At the AM05 level, Ni3B [Pnma] shows an a of 5.132 Å, a lattice parameter b of 6.542 Å and a lattice constant c of 4.325 Å. Measurements on it find a = 5.227, b = 6.613, c = 4.39 Å (powder XRD, on the paper's own axes).
At the hybrid DFT (HSE06) level, lacunar spinel GaV4S8 [F-43m] shows an a of 9.848 Å. In experiments on it, a = 9.661 Å (diffraction).
According to MS2, tetragonal AgInS2 has an a of 5.890 Å and a lattice constant c of 11.339 Å. When it is measured, a = 5.836, c = 11.179 Å (chalcopyrite).
At the rev-vdW-DF2 level, permingeatite (Cu3SbSe4) shows an a of 5.699 Å and a lattice constant c of 11.341 Å. Measurements on Cu3SbSe4 (I-42m) find a = 5.654 Å.
At the rev-vdW-DF2 level, orthorhombic Cd2SnO4 shows an a of 5.613 Å, a lattice parameter b of 9.990 Å and a lattice constant c of 3.219 Å. In the lab, Cd2SnO4 (Pbam) shows a = 5.546, b = 9.888, c = 3.193 Å (diffraction, on the paper's own axes).
At the revPBE level, rhombohedral CrBr3 (remark: it relaxed far from the starting structure) shows an a of 6.552 Å and a lattice constant c of 25.645 Å. Measurements on CrBr3 (R-3) find a = 6.308 Å (BiI3 type).
According to r2SCAN+D4, AsSeI [P21/c] has an a of 9.002 Å, a lattice parameter b of 4.159 Å, a lattice constant c of 13.089 Å and a β of 130.88 degrees.
At the r2SCAN+rVV10 level, PtTe [R-3m] shows an a of 3.964 Å and a lattice constant c of 20.212 Å. Experiment gives it a = 3.953, c = 19.794 Å (single crystal, 200 K, single-crystal X-ray diffraction).
At the optB86b-vdW level, FeV2O4 [Fd-3m] shows an a of 8.355 Å. In the lab, it shows a = 8.455 Å (spinel).
According to BLYP, PbO [P4/nmm] (remark: it relaxed far from the starting structure) has an a of 4.126 Å and a lattice constant c of 11.361 Å. When it is measured, a = 3.967, c = 4.994 Å (30 K, diffraction).
At the vdW-DF3-opt2 level, Cs2Hg3I8 [Cm] shows an a of 7.352 Å, a lattice parameter b of 21.809 Å, a lattice constant c of 7.618 Å and a β of 110.52 degrees.
According to rVV10, Li [Im-3m] has an a of 3.407 Å. In experiments on it, a = 3.491 Å.
At the HSE06+D3 level, OsGe2 [C2/m] shows an a of 8.905 Å, a lattice parameter b of 3.037 Å, a lattice constant c of 7.605 Å and a β of 119.21 degrees.
According to BEEF-vdW, Li2PbGeS4 [I-42m] has an a of 6.528 Å and a lattice constant c of 8.156 Å. When it is measured, a = 6.522, c = 7.76 Å.
At the DFT-PBE level, cubic Laves phase LuAl2 [Fd-3m] shows an a of 7.751 Å. Experimentally, it has a = 7.742 Å (powder XRD).
According to DFT (r2SCAN), BiSeI [Pnma] has an a of 8.969 Å, a lattice parameter b of 4.256 Å and a lattice constant c of 11.030 Å. Experiment gives BiSeI (Pnma) a = 8.697, b = 4.221, c = 10.574 Å (293 K, diffraction, on the paper's own axes).